DFT results

When CdSiSb2 (P4/mmm) is calculated with DFT (PBEsol), the N(E) within ~0.2 eV of E_F is 0.473 states/eV per atom.
We ran DFT (PBE) on W3NbO8 (P2/m) and found that its mean distance between the tungsten site and the 6 closest atoms is 2.028 Å.
We ran DFT (PBE) on rock salt SnAs and found that its bulk modulus is 62 GPa.
We ran rev-vdW-DF2 on PbHfCSn (P3m1) and found that its cell volume per atom is 23.0 Å^3/atom.
When SbTaAs2I2 (P3m1) (at p = 4 GPa) is calculated with r2SCAN meta-GGA, the calculated band gap is 0.00 eV.
When PbZnSSe (R3m) is calculated with DFT (PBE), the crystallographic density D_x is 5.993 g/cm3, the ⟨d_NN⟩ is 2.504 Å, the length of lattice vector a is 4.076 Å, the cell length c is 22.17 Å and the mean distance between the zinc site and the 4 closest atoms is 2.477 Å.
As measured, unstrained CuNbO3 (C2/m) has a volume of 13.54 Å³/atom (diffraction). When CuNbO3 (R-3c) (ε_biax = -2% in the (0001) plane) is calculated with DFT (PBE), the cell volume per atom is 11.1 Å^3/atom.
We ran r2SCAN meta-GGA on MgP2W2O10 (P1) and found that its N(E) within ~0.4 eV of E_F is 0.526 states/eV per atom.
When BaFe2P2O8 (P-1) is calculated with revTPSS, the magnetization M is 0.62 μB/atom.
We ran DFT (PBE) on Ta2AsP (Imm2) (+4.5% shear deformation between [010] and [100]) and found that its N(E) within ~0.2 eV of E_F is 0.139 states/eV per atom, its strain energy is 19.69 meV per atom and its shear stress τ is 8.351 GPa.
When Ta3Ru3P2 (Pm) is calculated with DFT (PBEsol), the cell volume per atom is 15.0 Å^3/atom.
We ran DFT (PBE) on IrCuF8 (Imm2) and found that its maximum atom-resolved spin moment is 1.185 μB.
In experiments on RbI (Fm-3m) at ambient pressure, the shear modulus is 4.9 GPa (polycrystal, 298 K). In experiments on RbI (NaCl structure, Fm-3m) at ambient pressure, the Young's modulus is 13.04 GPa (polycrystal, 298 K, Voigt-Reuss-Hill average of single-crystal constants, from single-crystal elastic constants). When RbI (P63/mmc) (at p = 1 GPa) is calculated with PBE+D3, the Hill shear modulus is 3.65 GPa, the isotropic Young's modulus in the Voigt–Reuss–Hill (VRH) scheme is 10.02 GPa, the elastic stiffness coefficient c11 is 14.65 GPa, the elastic stiffness coefficient c12 is 12.54 GPa and the elastic stiffness coefficient c13 is 10.31 GPa.
We ran DFT (PBE) on Sn2GeSi5 (Cm) (+2% axial strain in the [100] direction) and found that its strain energy is 3.073 meV per atom and its uniaxial stress (+ tensile, − compressive) is 1.960 GPa.
When Nb3V3Mn2 (R3m) is calculated with PET-OMat-S (machine-learned potential), the cell volume per atom is 14.5 Å^3/atom.
We ran r2SCAN meta-GGA on wurtzite GaSb (P63mc) and found that its cell volume per atom is 28.8 Å^3/atom.
Experiment gives unstrained HfO2 (P21/c) a volume of 11.53 Å³/atom (diffraction). When HfO2 (Pca21) (-2.4% biaxial strain in the (001) plane) is calculated with DFT (PBEsol), the cell volume per atom is 10.5 Å^3/atom.
We ran DFT (PBE) on Ti3Sn (Pm-3m) (+1.5% uniaxial strain along [001]) and found that its N(E) within ~0.2 eV of E_F is 1.427 states/eV per atom, its average band velocity magnitude at E_F is 1.820 10⁵ m/s, its strain energy is 0.432 meV per atom and its uniaxial stress (+ tensile, − compressive) is 0.507 GPa.
We ran r2SCAN+D3(BJ) on ScYN2 (C2) (remark: doubtful) and found that its electron effective mass is 0.23 m_0.
We ran GFN1-xTB (tight binding) on zinc-blende SiGe (F-43m) and found that its bulk modulus is 76 GPa.
When Fe5Co2Ni3 (P4/mmm) is calculated with r2SCAN meta-GGA, the magnetization M is 1.97 μB/atom.
We ran PW91 on KHgCO3F (P-6m2) (remark: doubtful: it includes the strain energy of another functional's geometry) and found that its formation energy from the elements is -1.49 eV per atom.
When PrHg2 (P6/mmm) (+1.2% shear deformation between [1-100] and [0001]) is calculated with SCAN (remark: not the ground state; doubtful: it relaxed to a cell whose proportions differ from the given one's by over 8%), the calculated band gap is 0.00 eV.
When Si3N4 (amorphous) is measured, the band gap is 5.0 eV (approximate value). We ran PBE+D3 on willemite-II Si3N4 (I-43d) and found that its calculated band gap is 4.05 eV.